Calculated properties

Formula & Space group & Case & Method & Remark & Result & measured \\
\hline
NiCoGeSi & P2₁, no. 4 & +2% biaxial strain in the (001) plane & DFT-PBE & - & mean atomic volume 12.2 Å³ per atom & - \\
Ni₂PtCo & P4mm, no. 99 & - & WC & - & D(E) averaged from about 0.2 eV below to about 0.2 eV above E_F 1.309 states/eV per atom; mean Fermi speed 2.772 10⁵ m/s; degree of spin polarisation around E_F -70.69 %; largest local magnetic moment (spin contribution) 1.912 μ_B & - \\
Bi₂In₂LaAs & P6̄m2, no. 187 & at 1 GPa & DFT (LDA) & - & lattice parameter along the a axis 4.829 Å; cell parameter along the c axis 10.79 Å; ρ_calc 6.568 g/cm³; mean nearest-neighbour (NN) spacing 2.776 Å; La-site bond length averaged over the 3 nearest neighbours 2.788 Å & - \\
BaSrFeBiO6 & F-43m & at 8 GPa & DFT-PBEsol & not the ground state & largest local magnetic moment (spin contribution) 2.229 μ_B & - \\
TiSiC2 & P63mc & - & PET-OMAD-S (machine-learned potential) & - & bulk elastic modulus 179 GPa & - \\
TlAgCs₂Cl₆ & P4/mmm, no. 123 & - & SevenNet-0 (machine-learned potential) & - & bulk elastic modulus 21 GPa & - \\
Mo₃WS₃Se₅ & P3m1, no. 156 & -3% biaxial strain in the (0001) plane & PET-MAD-S 1.6+D3(BJ) (machine-learned potential) & - & mean atomic volume 18.6 Å³ per atom & - \\
PZT 50/50 & P4mm, no. 99 & -1% biaxial strain in the (001) plane & DFT-HSE06 & - & computed lowest direct band-gap energy E_dir 3.598 eV & - \\
Pb4CdSe3Te2 & Cm & - & DFT-PBE & - & ΔE_f -0.47 eV per atom & - \\
HgZnS2 & P3m1 & at 2 GPa & HSE06@PBE & - & computed lowest direct band-gap energy E_dir 1.519 eV & - \\
cubic perovskite cadmium titanate & - & - & DFT-r2SCAN & - & mean atomic volume 11.4 Å³ per atom & volume = 10.55 Å³/atom (diffraction) \\
WVC2 & Pmm2 & - & DFT (LDA) & - & mean atomic volume 9.6 Å³ per atom & - \\